Simulation summary

## MnPbAl2 in I4/mmm
LAK results
net magnetic moment μ: 0.94 μB per atom

## tetragonal Ru2CuAl in P4/mmm, no. 123
hybrid DFT (HSE06) results
calculated bandgap energy: 0.00 eV

## monoclinic ordered Sr2Cd0.5Hg0.5As2 in Cm, no. 8, under biaxial strain of +0.5% in the (001) plane
DFT (r2SCAN) results
lowest ω_opt(Γ) (< 0 if imaginary): 45.64 cm-1

## tetragonal Cu2ZnSnSe4 in I-42m, no. 121
r²SCAN+SOC results
E_f: -0.47 eV per atom
expt.: Cu2ZnSnSe4 (I-4): formation enthalpy -391.91 kJ/mol, or -0.50773 eV/atom (298 K, calorimetry from elements)

## tetragonal AgSnSeF in P4/nmm, no. 129
DFT (r2SCAN) results
V/N: 19.5 A^3/atom

## tetragonal AuAg2In in P4/mmm, no. 123
hybrid DFT (HSE06) results
mean density of states in a window of roughly ±0.2 eV centred on EF: 0.235 states/eV per atom
average Fermi velocity: 14.48 10⁵ m/s

## orthorhombic YScN2 in Pmmn, no. 59, under biaxial strain of -0.75% in the (001) plane
DFT (r2SCAN) results
total energy per atom referenced to zero strain: 2.114 meV atom⁻¹
⟨σ∥⟩ (tension positive): -3.234 GPa

## trigonal ordered Mg0.5Cd0.5S0.25Se0.75 in P3m1, no. 156, under biaxial strain of +1% in the (11-20) plane
DFT-PBEsol results
remark: doubtful
static dielectric constant ε0: 8.8

## cubic Y6In2O in Fm-3m, no. 225
DFT (LDA) results
V/N: 23.4 A^3/atom

## monoclinic TiSSe in P21/m, no. 11
r²SCAN+rVV10 results
mean density of states in a window of roughly ±0.2 eV centred on EF: 0.152 states/eV per atom

## cubic Cu2Si in Fm-3m, no. 225, cell parameters taken from Cu2Ge
hybrid DFT (HSE06) results
mean density of states in a window of roughly ±0.2 eV centred on EF: 0.329 states/eV per atom
average Fermi velocity: 12.15 10⁵ m/s

## tetragonal HfNb2Mn3 in P4/mmm, no. 123
LDA (VWN) results
mean density of states in a window of roughly ±0.2 eV centred on EF: 0.791 states/eV per atom
largest on-site spin moment: 0.000 Bohr magnetons

## tetragonal YScRuAg in P4mm, no. 99
DFT (LDA) results
mean density of states in a window of roughly ±0.2 eV centred on EF: 0.608 states/eV per atom
average Fermi velocity: 4.487 10⁵ m/s

## Ga3AlN3P in P3m1
hybrid DFT (HSE06) results
bulk modulus B: 151 GPa

## CsLiPbF6 in P312
CAM-B3LYP results
calculated direct gap Eg,dir: 8.855 eV

## V4InSiC2 in P-6m2
DFT (r2SCAN) results
electron-phonon resistivity at 300 K: 33.7 μΩ cm

## tetragonal CaMnAs in P4/nmm, no. 129, cell parameters taken from BaMnAs
r²SCAN+D3(BJ) results
remark: doubtful: it relaxed to a cell whose proportions differ from the given one's by over 8%; without LO-TO splitting
highest phonon wavenumber at q = 0 (without LO–TO splitting): 203 cm-1

## orthorhombic ordered LiBeAs0.25P0.75 in Imm2, no. 44
DFT-PBEsol results
bulk modulus B: 56 GPa

## tetragonal BaTeSe2 in P4mm, no. 99
DFT-PBEsol results
mean density of states in a window of roughly ±0.4 eV centred on EF: 0.205 states/eV per atom

## CaAgSeCl in R-3m
optB88-vdW results
remark: doubtful: it relaxed to a cell whose proportions differ from the given one's by over 8%
electron band mass: 0.34 m0

## rhombohedral Cd3Be4S6Se in R3m, no. 160
DFT-PBEsol results
static dielectric constant ε0: 9.1

## orthorhombic Si2CN4 in Aea2, no. 41
optB88-vdW results
E_f: -0.72 eV per atom

## orthorhombic MgCd2S3 in Cmc21, no. 36
DFT (r2SCAN) results
V/N: 24.4 A^3/atom

## rhombohedral Sr2BN2I in R-3m, no. 166
PET-OMat-S (machine-learned potential) results
E_f: -1.37 eV per atom

## trigonal La3Sb2Te in P-3m1, no. 164, cell parameters taken from Y3Sb2Te
DFT-PBEsol results
mean density of states in a window of roughly ±0.2 eV centred on EF: 0.328 states/eV per atom
direction-averaged Drude plasma frequency: 3.833 eV
intraband plasma frequency ωp (E ∥ ab): 3.832 eV
ωp ∥ c: 3.837 eV
orientation-averaged ρλ product: 23.38 10⁻¹⁶ Ω m²
ρ0λ within the basal plane: 23.45 10⁻¹⁶ Ω m²

## tetragonal Li2TlGaTe4 in I-4, no. 82, uniaxially strained by -1% along [001]
DFT (r2SCAN) results
average lateral strain: 0.425 %

## monoclinic CsRbAuF6 in Cm, no. 8, under biaxial strain of +3% in the (010) plane
hybrid DFT (HSE06) results
remark: doubtful: the average over energy may be far from the value at the Fermi level itself, and can even change the other way
mean density of states in a window of roughly ±0.2 eV centred on EF: 0.585 states/eV per atom

## trigonal HfSi2C3 in P3m1, no. 156
r²SCAN+D3(BJ)-ATM results
remark: without LO-TO splitting
highest phonon wavenumber at q = 0 (without LO–TO splitting): 918 cm-1

## trigonal GeSi2 in P-3m1, no. 164
HSE12 results
calculated bandgap energy: 1.31 eV

## alpha-Ti, uniaxially strained by -1% along [0001]
GFN1-xTB (tight binding) results
V/N: 18.2 A^3/atom
expt.: unstrained Ti (P63/mmc): volume 17.66 Å³/atom (diffraction)

## chalcopyrite ZnSnP2, under biaxial strain of +1.6% in the (100) plane
hybrid DFT (HSE06) results
calculated bandgap energy: 1.47 eV
expt.: unstrained ZnSnP2 (chalcopyrite, I-42d): band gap 1.45 eV

## tetragonal ordered Sc0.5In0.5N in P-4m2, no. 115, ε = +1.5% along [001], all other strain components zero
HSE06+BSE results
refractive index n at 589 nm with electron-hole interaction: 2.840